Computed values

Compound  Space group  System  Method  Remark  Mean atomic volume [A^3/atom]  experiment
O2 Pb1 S1 Ti1  No. 38  -  LDA  -  15.1  -
C1 N4 Ti2 W3  No. 156  -0.5% biaxial strain in the (0001) plane  PBEsol  -  9.8  -
Y4BiAsO4  C2/m  -3% uniaxial strain along [010]  PBEsol  -  18.5  -
MgVAsO6  Cm  -0.75% uniaxial strain along [001]  r2SCAN  -  12.2  -
magnesium zinc oxide (Mg3ZnO4)  No. 123  -  PBE  -  9.7  -
NiPd  R-3m  -  LDA  -  12.4  -
Pd-Ni compound PdNi3  No. 65  -0.5% uniaxial strain along [001]  MEAM (force field)  -  12.1  -
sodium niobium nitride (NaNbN2)  No. 166  +2% biaxial strain in the (0001) plane  SCAN  -  12.4  -
Fe-Pt-Ni compound Fe2PtNi5  No. 47  -  SevenNet-0 (machine-learned potential)  -  11.6  -
SiI3 (hexaiododisilane)  No. 12  -  r²SCAN+D3(BJ)  -  42.1  SiI3 (R-3): volume = 40.90 Å³/atom (173 K, diffraction)
SrGdMn2O6  Cmmm  -  PBE+U  -  11.7  -
As1 Ga1 In2 N2  No. 156  -  PET-OMat-S (machine-learned potential)  -  18.3  -
molybdenum(VI) oxide-II  -  -0.5% uniaxial strain along [010]  LDA  -  11.8  unstrained MoO3 (Pnma): volume = 12.69 Å³/atom (diffraction)
LaAl2 (lanthanum dialuminide)  No. 65  -  MACE-MPA-0 (machine-learned potential)  -  23.5  -
Nb-Mn-Al compound NbMn2Al  No. 225  -  LAK  doubtful  16.0  -
Sr-Li-Ga compound SrLi2Ga  No. 166  -  r2SCAN  -  24.4  -
WS2 (tungsten disulphide)  No. 136  -  LDA  -  17.8  WS2 (R3m): volume = 17.74 Å³/atom (diffraction)
lithium zinc oxide (Li6ZnO4)  No. 137  -  MACE-MPA-0 (machine-learned potential)  -  9.3  -
Ge1 Ni3 Pd3 Si2  No. 174  -  rSCAN  -  12.8  -
Ta6CN5  P2/m  at 1.5 GPa  PBEsol  -  10.5  -
hcp yttrium  -  -  r2SCAN  -  33.4  volume = 33.18 Å³/atom (diffraction)
Ge2 Mg1 O6 Zn1  No. 8  -  MACE-MPA-0 (machine-learned potential)  -  11.5  -
C1 N1 Nb1 Ta1  No. 123  -2.4% biaxial strain in the (100) plane  PET-MAD-S 1.6 (machine-learned potential)  -  10.7  -
RuNiGe4  R-3m  +1% biaxial strain in the (11-20) plane  PBEsol  -  16.0  -